First-principles data

MoO3 (molybdenum oxide), point defect Ta_Mo in a sheet, 12.5% Ta by DFT-PBEsol (remark: doubtful) → ionization potential 8.40 eV
Hg4STe3 [I-42m, no. 121], point defect P_S, 1 in 4 by DFT (LDA) → substitution energy 0.96 eV
ScB3O6 [C2], Pb substituting for Sc, 1 in 4 by DFT-r2SCAN → net spin moment of the cell 1 μB, largest spin moment on one atom 0.152 μB
Co2ZrSi2 (cobalt zirconium silicide) [I4/mmm, no. 139], (100) surface plane, 3.7 Å film by vdW-DF-cx (remark: doubtful: it includes the strain energy of another functional's geometry) → surface energy 2.89 J/m²
luzonite-type GaIn3As4 [P-43m, no. 215] by HSE03 → calculated widest gap near the Fermi level 0.672 eV, calculated gap between filled and empty levels 0.672 eV [observed: GaIn3As4 (alloy, F-43m): band gap = 0.57 eV (13 K, photoluminescence)]
ScGaO3 (scandium gallium oxide) [R-3, no. 148], (11-20) surface plane, 10.4 Å film by DFT-PBE → surface energy 1.24 J/m²
LiBO2 [P21/c], neutral B vacancy, 32-atom cell by DFT-PBE → net spin moment of the cell 1 μB, largest spin moment on one atom 0.524 μB
Au-Ag-Sn compound Au2AgSn [P-6m2, no. 187], (11-20) surface plane, 8.4 Å film by PET-OMat-S (machine-learned potential) → surface energy 0.47 J/m²